Calculated properties

Crystal & Space group & Case & Functional & Remark & Result & experimental value \\
\hline
BaGe4O9 & P321 & +0.8% biaxial strain in the (11-20) plane & r²SCAN+rVV10 & - & volume per atom 13 Å^3/atom & unstrained BaGe4O9 (P3): volume = 13.17 Å³/atom (diffraction) \\
Ta5Fe & Cmmm & spins alternating (110) planes & DFT (PBEsol) & - & volume per atom 16 Å^3/atom & - \\
GaAlIn8P6Sb4 & C2 & +4.5% shear strain between [100] and [010] & HSE03+SOC & - & calculated lowest direct bandgap 0.334 eV & - \\
VAlNa2O4 & P2/m & - & DFT (PBEsol) & not the ground state & heat of formation -2.3 eV/atom & - \\
AgNiIr2Co2 & Amm2 & spins 120° spiral & DFT (PBEsol) & - & maximum atom-resolved spin moment 1.349 μ_B; density of electronic states g(E) within roughly 0.4 eV on either side of the Fermi level 1.565 states/eV per atom & - \\
TaNb2SiGe5 & C2 & +1.2% biaxial strain in the (001) plane & DFT (r2SCAN) & - & cell length a 5.005 Å; unit cell dimension b 8.667 Å; c-axis length 6.706 Å; D_calc 8.653 g cm⁻³; average nearest-neighbour interatomic distance 2.634 Å; d_min(Nb–first shell) 2.641 Å & - \\
trigonal barium disilicide & P-3m1 & -3% uniaxial strain along [1-100], other dimensions held & DFT (LDA) & - & density of electronic states g(E) within roughly 0.2 eV on either side of the Fermi level 0.348 states/eV per atom; mean Fermi speed 6.095 10⁵ m/s; total energy per atom referenced to zero strain 9.167 meV per atom; uniaxial normal stress (compression negative) -4.237 GPa & - \\
Zr2TiS6 & P-31m & - & HSEsol & - & calculated energy band gap 1.3 eV & - \\
cesium hexafluorotantalate & R-3 & - & DFT (LDA) & doubtful: it includes the strain energy of another functional's geometry & heat of formation -3.5 eV/atom & - \\
LaSeBr & Pnma & - & hybrid DFT (HSE06) & - & heat of formation -2.2 eV/atom & - \\
SnMgNa2Cl6 & R3 & - & WC & - & calculated energy band gap 3.5 eV & - \\
SnAu2Br8 & P-1 & - & r²SCAN+D3(BJ) & - & D_calc 5.815 g cm⁻³; average nearest-neighbour interatomic distance 2.500 Å; cell length a 5.808 Å; unit cell dimension b 7.794 Å; c-axis length 8.028 Å; mean distance between the Br site and its first-shell neighbors 2.588 Å & - \\
Sc2GeO4 & Fd-3m & at 16 GPa & hybrid DFT (HSE06) & - & cell length a 8.758 Å; D_calc 4.479 g cm⁻³; average nearest-neighbour interatomic distance 2.081 Å; d_min(Sc–first shell) 2.077 Å; distance from scandium to the furthest atom in its first coordination sphere 2.077 Å; change in cell volume -8.871 % & - \\
Al2GaSe3 & C2/m & on the lattice of GaAl2Te3 & r²SCAN-L & - & directional harmonic mean hole mass ⟨1/mh*⟩⁻¹ 1.568 m_0 & - \\
In5Rh4Fe & P4/mmm & on the lattice of FeCo4In5 & DFT (PBEsol) & doubtful & spin polarization near the Fermi level -12.23 % & - \\
GaAs5 & Cc & at 6 GPa & DFT (LDA) & - & density of electronic states g(E) within roughly 0.4 eV on either side of the Fermi level 0.321 states/eV per atom & - \\
bismuth indate & Pna21 & +1.5% biaxial strain in the (100) plane & PET-MAD-S 1.6 (machine-learned potential) & - & volume per atom 14 Å^3/atom & unstrained BiInO3 (Pna21): volume = 13.99 Å³/atom (diffraction) \\
Ta8Ni3Pt & Ibam & - & PET-OMat-S (machine-learned potential) & - & heat of formation -0.3 eV/atom & - \\
CuKRb2Cs2Sb2 & R-3m & -1% biaxial strain in the (10-10) plane & hybrid DFT (HSE06) & - & strain along the (10-10) plane normal 0.747 % & - \\
Ca2Ge4Se3S3 & P2/m & on the lattice of Ca2Sn4Se3S3 & DFT (r2SCAN) & - & directional harmonic mean hole mass ⟨1/mh*⟩⁻¹ 0.246 m_0 & - \\
C6H4BrNO & P21/c & - & r²SCAN+D3(BJ) & doubtful & electron effective mass 5.55 m_0 & - \\
dinickel boride & I4/mcm & +4.5% shear strain between [001] and [100] & SCAN+rVV10 & - & density of electronic states g(E) within roughly 0.2 eV on either side of the Fermi level 0.575 states/eV per atom & - \\
Ca7Sb3O2 & I4/mmm & - & DFT (r2SCAN) & - & volume per atom 24 Å^3/atom & - \\
Cu6Ge & R-3m & - & MACE-MPA-0 (machine-learned potential) & - & heat of formation 0.0 eV/atom & - \\
C8H6O4S2W & P-1 & at 2 GPa & SOGGA & - & electron effective mass 2.89 m_0 & - \\
MgVO3 & Cmcm & - & PBEsol+DMFT & - & maximum long-time d-shell magnetic moment in the paramagnetic phase 1.016 μ_B; largest equal-time local magnetic moment of any d shell 1.587 μ_B & - \\
Sn2VS6 & C2/m & - & r²SCAN+D3(BJ) & - & density of electronic states g(E) within roughly 0.2 eV on either side of the Fermi level 0.138 states/eV per atom; spin polarization near the Fermi level 83.06 %; polycrystalline shear modulus in the Voigt-Reuss-Hill approximation 22.10 GPa; Young's modulus (Voigt–Reuss–Hill average) 55.36 GPa; maximum atom-resolved spin moment 1.127 μ_B; Poisson's ratio νH in the Hill approximation 0.252 & - \\
Ca4GeTe2S3 & C2 & -0.8% uniaxial strain along [100] & DFT (r2SCAN) & - & calculated energy band gap 2.1 eV & - \\
Ga5Co4Rh & P4/mmm & +1% uniaxial strain along [001] & SevenNet-l3i5 (machine-learned potential) & - & volume per atom 12 Å^3/atom & - \\
stannite-type CdCu2GeTe4 & - & +1.2% biaxial strain in the (001) plane & hybrid DFT (HSE06) & - & calculated energy band gap 0.7 eV & - \\
Ge6Si5C3 & Cm & at 2 GPa & DFT (r2SCAN) & - & density of electronic states g(E) within roughly 0.4 eV on either side of the Fermi level 0.053 states/eV per atom & - \\
IrPTe & P21/c & - & vdW-DF2 & - & directional harmonic mean hole mass ⟨1/mh*⟩⁻¹ 0.382 m_0 & - \\